Compound, Space group, Case, Functional, Result, measured
CdZnS2, No. 122, -, "PBEsol, harmonic", "PBEsol frequency of the lowest zone-center optical mode (imaginary given as negative) 64 cm-1; GGA-PBEsol frequency of the top Gamma-point phonon excluding the LO shift 318 cm-1; PBEsol-calculated frequency of the lowest-lying cell-doubling phonon (negative for an unstable mode) 48 cm-1; PBEsol frequency of the most unstable phonon mode (negative, or 0 if no mode is unstable) 0 cm-1; maximum phonon frequency (PBEsol) 332 cm-1; mean vibrational frequency calculated with the PBEsol functional 193 cm-1", -
TiH3, No. 194, -, "PBEsol, harmonic", "PBEsol frequency of the lowest zone-center optical mode (imaginary given as negative) 169 cm-1; GGA-PBEsol frequency of the top Gamma-point phonon excluding the LO shift 1560 cm-1; PBEsol-calculated frequency of the lowest-lying cell-doubling phonon (negative for an unstable mode) 117 cm-1; PBEsol frequency of the most unstable phonon mode (negative, or 0 if no mode is unstable) -115 cm-1; maximum phonon frequency (PBEsol) 1625 cm-1", -
UN2, No. 225, -, "PBEsol, harmonic", "PBEsol frequency of the lowest zone-center optical mode (imaginary given as negative) 313 cm-1; GGA-PBEsol frequency of the top Gamma-point phonon excluding the LO shift 514 cm-1; PBEsol-calculated frequency of the lowest-lying cell-doubling phonon (negative for an unstable mode) 111 cm-1; PBEsol frequency of the most unstable phonon mode (negative, or 0 if no mode is unstable) -136 cm-1; maximum phonon frequency (PBEsol) 690 cm-1", -
YBiCl6, No. 147, -, "PBEsol, harmonic", "PBEsol frequency of the lowest zone-center optical mode (imaginary given as negative) 56 cm-1; GGA-PBEsol frequency of the top Gamma-point phonon excluding the LO shift 256 cm-1; PBEsol-calculated frequency of the lowest-lying cell-doubling phonon (negative for an unstable mode) 27 cm-1; PBEsol frequency of the most unstable phonon mode (negative, or 0 if no mode is unstable) 0 cm-1; maximum phonon frequency (PBEsol) 268 cm-1; mean vibrational frequency calculated with the PBEsol functional 158 cm-1", -
Ba2TiPoO6, No. 148, -, "PBEsol, harmonic", "PBEsol frequency of the lowest zone-center optical mode (imaginary given as negative) -22 cm-1; GGA-PBEsol frequency of the top Gamma-point phonon excluding the LO shift 724 cm-1; PBEsol-calculated frequency of the lowest-lying cell-doubling phonon (negative for an unstable mode) 16 cm-1; PBEsol frequency of the most unstable phonon mode (negative, or 0 if no mode is unstable) -22 cm-1; maximum phonon frequency (PBEsol) 724 cm-1", -
Cs3Hg4F12, No. 123, -, "PBEsol, harmonic", "PBEsol frequency of the lowest zone-center optical mode (imaginary given as negative) 19 cm-1; GGA-PBEsol frequency of the top Gamma-point phonon excluding the LO shift 426 cm-1; PBEsol-calculated frequency of the lowest-lying cell-doubling phonon (negative for an unstable mode) -101 cm-1; PBEsol frequency of the most unstable phonon mode (negative, or 0 if no mode is unstable) -101 cm-1; maximum phonon frequency (PBEsol) 439 cm-1", -
MgNiF6, No. 148, -, "PBEsol, harmonic", "PBEsol frequency of the lowest zone-center optical mode (imaginary given as negative) 138 cm-1; GGA-PBEsol frequency of the top Gamma-point phonon excluding the LO shift 626 cm-1; PBEsol-calculated frequency of the lowest-lying cell-doubling phonon (negative for an unstable mode) 82 cm-1; PBEsol frequency of the most unstable phonon mode (negative, or 0 if no mode is unstable) 0 cm-1; maximum phonon frequency (PBEsol) 686 cm-1; mean vibrational frequency calculated with the PBEsol functional 331 cm-1", -
RbCdSb, P-6m2, element: Rb, "PBEsol, harmonic", "PBEsol frequency of the lowest zone-center optical mode (imaginary given as negative) 46 cm-1; GGA-PBEsol frequency of the top Gamma-point phonon excluding the LO shift 165 cm-1; PBEsol-calculated frequency of the lowest-lying cell-doubling phonon (negative for an unstable mode) 28 cm-1; PBEsol frequency of the most unstable phonon mode (negative, or 0 if no mode is unstable) 0 cm-1; maximum phonon frequency (PBEsol) 174 cm-1; mean vibrational frequency calculated with the PBEsol functional 82 cm-1", -
BaHf(BO3)2, R-3, -, "PBEsol, harmonic", "PBEsol frequency of the lowest zone-center optical mode (imaginary given as negative) 72 cm-1; GGA-PBEsol frequency of the top Gamma-point phonon excluding the LO shift 1248 cm-1; PBEsol-calculated frequency of the lowest-lying cell-doubling phonon (negative for an unstable mode) 9 cm-1; PBEsol frequency of the most unstable phonon mode (negative, or 0 if no mode is unstable) 0 cm-1; maximum phonon frequency (PBEsol) 1386 cm-1; mean vibrational frequency calculated with the PBEsol functional 484 cm-1", -
CsNbCl6, F-43m, -, "PBEsol, harmonic", "PBEsol frequency of the lowest zone-center optical mode (imaginary given as negative) 33 cm-1; GGA-PBEsol frequency of the top Gamma-point phonon excluding the LO shift 357 cm-1; PBEsol-calculated frequency of the lowest-lying cell-doubling phonon (negative for an unstable mode) 14 cm-1; PBEsol frequency of the most unstable phonon mode (negative, or 0 if no mode is unstable) 0 cm-1; maximum phonon frequency (PBEsol) 378 cm-1; mean vibrational frequency calculated with the PBEsol functional 149 cm-1", -
Be2As2O7, No. 6, -, "PBEsol, harmonic", "PBEsol frequency of the lowest zone-center optical mode (imaginary given as negative) 87 cm-1; GGA-PBEsol frequency of the top Gamma-point phonon excluding the LO shift 1051 cm-1; PBEsol-calculated frequency of the lowest-lying cell-doubling phonon (negative for an unstable mode) 38 cm-1; PBEsol frequency of the most unstable phonon mode (negative, or 0 if no mode is unstable) 0 cm-1; maximum phonon frequency (PBEsol) 1087 cm-1; mean vibrational frequency calculated with the PBEsol functional 489 cm-1", -
Na2HfO3, Immm, -, "PBEsol, harmonic", "PBEsol frequency of the lowest zone-center optical mode (imaginary given as negative) 70 cm-1; GGA-PBEsol frequency of the top Gamma-point phonon excluding the LO shift 568 cm-1; PBEsol-calculated frequency of the lowest-lying cell-doubling phonon (negative for an unstable mode) 23 cm-1; PBEsol frequency of the most unstable phonon mode (negative, or 0 if no mode is unstable) 0 cm-1; maximum phonon frequency (PBEsol) 648 cm-1; mean vibrational frequency calculated with the PBEsol functional 308 cm-1", -
Al(OH)3, No. 161, -, "PBEsol, harmonic", "PBEsol frequency of the lowest zone-center optical mode (imaginary given as negative) 98 cm-1; GGA-PBEsol frequency of the top Gamma-point phonon excluding the LO shift 3396 cm-1; PBEsol-calculated frequency of the lowest-lying cell-doubling phonon (negative for an unstable mode) 128 cm-1; PBEsol frequency of the most unstable phonon mode (negative, or 0 if no mode is unstable) 0 cm-1; maximum phonon frequency (PBEsol) 3417 cm-1; mean vibrational frequency calculated with the PBEsol functional 964 cm-1", "Al(OH)3 (gibbsite, P21/c): highest zone-centre phonon = 3620 cm⁻¹ (powder, infrared spectroscopy)"
La2ScAlO6, R-3, -, "PBEsol, harmonic", PBEsol frequency of the lowest zone-center optical mode (imaginary given as negative) -14 cm-1; GGA-PBEsol frequency of the top Gamma-point phonon excluding the LO shift 719 cm-1; PBEsol-calculated frequency of the lowest-lying cell-doubling phonon (negative for an unstable mode) 59 cm-1; maximum phonon frequency (PBEsol) 719 cm-1, -
LiTiMnH6, No. 216, -, "PBEsol, harmonic", "PBEsol frequency of the lowest zone-center optical mode (imaginary given as negative) 259 cm-1; GGA-PBEsol frequency of the top Gamma-point phonon excluding the LO shift 1883 cm-1; PBEsol-calculated frequency of the lowest-lying cell-doubling phonon (negative for an unstable mode) 171 cm-1; PBEsol frequency of the most unstable phonon mode (negative, or 0 if no mode is unstable) 0 cm-1; maximum phonon frequency (PBEsol) 1905 cm-1; mean vibrational frequency calculated with the PBEsol functional 827 cm-1", -
VCr2B2, No. 136, -, "PBEsol, harmonic", "PBEsol frequency of the lowest zone-center optical mode (imaginary given as negative) 205 cm-1; GGA-PBEsol frequency of the top Gamma-point phonon excluding the LO shift 775 cm-1; PBEsol-calculated frequency of the lowest-lying cell-doubling phonon (negative for an unstable mode) 157 cm-1; PBEsol frequency of the most unstable phonon mode (negative, or 0 if no mode is unstable) 0 cm-1; maximum phonon frequency (PBEsol) 775 cm-1; mean vibrational frequency calculated with the PBEsol functional 416 cm-1", -